Simulation summary

* B2 TiOs (Pm-3m): PBE+D3 a 3.064 Å; vs experiment: a = 3.07 Å (CsCl type)
* CsYZnSe3 (Cmcm): vdW-DF3-opt2 a 4.129 Å, lattice parameter b 15.726 Å, unit cell dimension c 10.873 Å; vs experiment: a = 4.141, b = 15.815, c = 10.928 Å (153 K, diffraction, on the paper's own axes)
* α-CdSO4 (Pmn21): DFT-r2SCAN a 6.579 Å, lattice parameter b 4.710 Å; vs experiment: a = 6.558, b = 4.698, c = 4.719 Å (diffraction, on the paper's own axes)
* eta-Ti4Ni2O: PBE+D3 a 11.184 Å; vs experiment: a = 11.3 Å (E9_3)
* GaF3 (R-3c): vdW-DF3-opt2 a 4.910 Å, unit cell dimension c 13.244 Å; vs experiment: a = 5, c = 12.97 Å (VF3 type)
* double perovskite Ba2YbTaO6: r2SCAN+rVV10 a 8.372 Å; vs experiment: a = 8.39 Å (diffraction)
* B19 TiPt (Pmma): HSEsol a 4.553 Å, lattice parameter b 2.736 Å, unit cell dimension c 4.820 Å; vs experiment: a = 4.55 Å (powder, X-ray diffraction, on the paper's own axes)
* Th2S3 (Pnma): vdW-DF2 a 11.136 Å, lattice parameter b 4.023 Å, unit cell dimension c 11.405 Å; vs experiment: a = 10.99, b = 3.96, c = 10.85 Å (diffraction, on the paper's own axes)
* HgCdSBr (Cmmm): MS2 a 9.660 Å, lattice parameter b 16.750 Å, unit cell dimension c 5.425 Å
* Cs3Sb2Br9 (P-3m1): DFT (LDA) a 7.618 Å, unit cell dimension c 9.456 Å; vs experiment: a = 7.896, c = 9.699 Å (trigonal layered halide perovskite, synchrotron powder XRD)
* GaCl3 (gallium(III) chloride) (C2/m): DFT-r2SCAN a 12.359 Å, lattice parameter b 6.951 Å, unit cell dimension c 7.190 Å, lattice parameter β 126.49 deg
* MnPSe3 (R-3): BEEF-vdW a 6.466 Å, unit cell dimension c 21.551 Å; vs experiment: a = 6.394, c = 20.019 Å (100 K)
* delta-yttrium sesquisulfide: DFT-PBE a 10.209 Å, lattice parameter b 4.038 Å, unit cell dimension c 17.663 Å, lattice parameter β 98.61 deg
* Pb2VO2(SeO3)2Cl (P2_1): r2SCAN+rVV10 a 8.291 Å, lattice parameter b 5.270 Å, unit cell dimension c 10.634 Å, lattice parameter β 111.68 deg; vs experiment: a = 8.333, b = 5.317, c = 10.71 Å (single crystal, 293 K, single-crystal X-ray diffraction, on the paper's own axes)
* BaGa2Ge2O8 (P2_1/c): HSE06+D3 a 8.762 Å, lattice parameter b 9.892 Å, unit cell dimension c 9.257 Å, lattice parameter β 90.35 deg
* 2-MnP4 (P-1): DFT (LDA) a 5.031 Å, lattice parameter b 5.734 Å, unit cell dimension c 5.772 Å, unit cell angle ∠(b, c) 107.38 deg, lattice parameter β 115.88 deg, unit-cell parameter γ 93.91 deg; vs experiment: a = 5.861, b = 5.104, c = 5.836 Å (diffraction, on the paper's own axes)
* BaHgS2 (Pmc2_1): revTPSS a 4.254 Å, lattice parameter b 14.388 Å, unit cell dimension c 7.359 Å; vs experiment: a = 4.217, b = 14.409, c = 7.335 Å (296 K, diffraction, on the paper's own axes)
* defect chalcopyrite cadmium thiogallate (I-4): MS2 a 5.592 Å, unit cell dimension c 10.215 Å; vs experiment: a = 5.577, c = 10.08 Å (thiogallate)
* α-zirconium monosilicide (Pnma): PBE0 a 6.974 Å, lattice parameter b 3.786 Å, unit cell dimension c 5.291 Å; vs experiment: a = 6.968, b = 3.778, c = 5.291 Å (diffraction, on the paper's own axes)
* Fe2MnGa (Fm-3m): DFT-PBE a 5.693 Å
* Na2Ti2Sb2O (I4/mmm): MS2 a 4.142 Å, unit cell dimension c 16.569 Å; vs experiment: a = 4.144, c = 16.561 Å (anti-K2NiF4 type)
* Ti5Ge3 (P6_3/mcm): optB88-vdW a 7.566 Å, unit cell dimension c 5.202 Å; vs experiment: a = 7.552, c = 5.234 Å (Mn5Si3 type (D8_8), X-ray diffraction)
* monoclinic molybdenum dioxide: DFT-r2SCAN a 5.537 Å, lattice parameter b 4.873 Å, unit cell dimension c 5.637 Å, lattice parameter β 120.24 deg; vs experiment: a = 5.61, b = 4.85, c = 5.62 Å (monoclinic MoO2, powder, P21/c setting, XRD Rietveld refinement, on the paper's own axes)
* Mn2SiO4 (manganese(II) orthosilicate) (Pnma): BLYP a 10.780 Å, lattice parameter b 6.339 Å, unit cell dimension c 4.974 Å; vs experiment: a = 10.601 Å (polycrystal, X-ray diffraction, on the paper's own axes)
* rhombohedral BiFeO3 (R3c): RPBE a 5.682 Å, unit cell dimension c 14.372 Å; vs experiment: a = 5.575, c = 13.865 Å (polycrystal, 300 K, time-of-flight neutron diffraction)
* B33 HfPt (Cmcm): DFT-r2SCAN a 3.381 Å, lattice parameter b 10.321 Å, unit cell dimension c 4.277 Å
* epsilon-iron monosilicide (P2_13): vdW-DF-cx a 4.418 Å; vs experiment: a = 4.48 Å (fersilicite)
* HfPtSn (F-43m): DFT-r2SCAN a 6.341 Å; vs experiment: a = 6.31 Å (diffraction)
* Sc2Al (P6_3/mmc): r2SCAN+D4 a 4.876 Å, unit cell dimension c 6.144 Å; vs experiment: a = 4.888, c = 6.166 Å (Ni2In type, powder, X-ray diffraction)
* TaPt3 (P2_1/m): r2SCAN+D4 a 4.882 Å, lattice parameter b 5.553 Å, unit cell dimension c 9.304 Å, lattice parameter β 100.59 deg
* alpha-aluminum: PBE0 a 4.012 Å; vs experiment: a = 4.049 Å (fcc, powder XRD)
* CsCl-type thallous bromide (Pm-3m): DFT-HSE06 a 4.034 Å; vs experiment: a = 3.97 Å (cubic)